With SevenNet-l3i5 (machine-learned potential), we obtain for 2H-barium manganite [#194] (remark: not the ground state) an average volume per atom of 14.4 A^3/atom. Measurements on it find a volume of 13.54 Å³/atom (diffraction).
With PBEsol, we obtain for orthorhombic BaCaCu2Si2 [#25] a DOS near EF (about ±0.2 eV) of 0.579 states/eV per atom.
With HSE03, we obtain for monoclinic SnVN2F2 [#6] a maximum site-projected spin moment of 0.794 Bohr magnetons.
Calculations on orthorhombic magnesium metasilicate (MgSiO3) [#72] with LAK yield a calculated energy gap of 4.61 eV. In experiments on MgSiO3 (enstatite, Pbca), the band gap is 8.8 eV (300 K, normal-incidence specular reflectance).
Calculations on cubic ordered LiMg0.5Hg0.5 [#225] with PBEsol yield a wavenumber of the lowest-lying optical phonon at the Brillouin zone centre (negative if imaginary) of 148.3 1/cm.
Calculations on hexagonal titanium diboride with BLYP yield a calculated energy gap of 0.00 eV. When it is measured, the band gap is 0 eV (a metal, no gap).
With PBE, we obtain for tetragonal Ca3Mg2 [#127] (remark: doubtful) a DOS near EF (about ±0.2 eV) of 0.995 states/eV per atom.
Calculations on NaNbS2 [P63/mmc] with PET-MAD-S 1.6 (machine-learned potential) (remark: without LO-TO splitting) yield a maximum zone-center phonon frequency (no LO-TO splitting) of 398 1/cm.